1. PdPtFe2Si2 [P4mm], point defect Zn_Fe, 1 out of 8: rMS-RPBEl (remark: doubtful: it includes the strain energy of another functional's geometry) substitution energy E_sub 0.61 eV
2. PtCu3Ag3 [Cmcm]: EAM (force field) vt (polycrystal) 1.731 km/s, Debye temperature derived from elastic moduli 238.5 K
3. alpha-lithia, point defect K_Li, 1 out of 32: DD-r2SCANH calculated largest spacing between adjacent energy levels near the Fermi level 8.800 eV, calculated E_gap (HOMO-LUMO) 8.800 eV [expt.: undoped Li2O (Fm-3m): band gap = 8.0 eV]
4. TiW2Si2C5 [P3m1], neutral point defect V_W (site 1 of 2), 40-atom supercell, referenced to the pure elements: optB88-vdW (remark: doubtful: it includes the strain energy of another functional's geometry) ΔEf 2.20 eV
5. Ru5Mo3 (11-20) [P-6m2], slab thickness = 5.5 Å: HISS near-Fermi-level density of states (DOS, window half-width ≈ 0.2 eV) 0.622 states/eV per atom
6. ordered Mg0.5Cd0.5Se0.75Te0.25 [C2]: PBEsol Voigt–Reuss–Hill shear modulus 14.36 GPa, VRH Young's modulus 39.03 GPa, Poisson's ratio (Hill) 0.359
7. Cd2BeTe3 [Cmc2_1]: r2SCAN heat of formation -0.51 eV/atom
8. ordered CdS0.25Se0.5Te0.25 (100) [I-42m], slab thickness = 15.3 Å: HISS (remark: doubtful: the cell's symmetry or starting geometry may have kept it from a lower structure) ionization energy 5.18 eV
9. Fe4ScP2 (001) [P4_2/mnm], slab thickness = 5.3 Å: r2SCAN (remark: doubtful) vacuum work function 4.09 eV
10. Ga23GeSe12S12 [P31m]: r2SCAN+D3(BJ) calculated E_gap (HOMO-LUMO) 0.000 eV
11. Ag4Au3Mg2 [C2/m], neutral point defect V_Ag (next to 4 Ag, 4 Au and 4 Mg), 36 atoms per supercell: PBEsol near-Fermi-level density of states (DOS, window half-width ≈ 0.4 eV) 0.284 states/eV per atom
12. Sn4In3 [I4/mmm], point defect Ga_In (next to 8 In and 4 Sn), 1 out of 15: HSE06 near-Fermi-level density of states (DOS, window half-width ≈ 0.4 eV) 0.449 states/eV per atom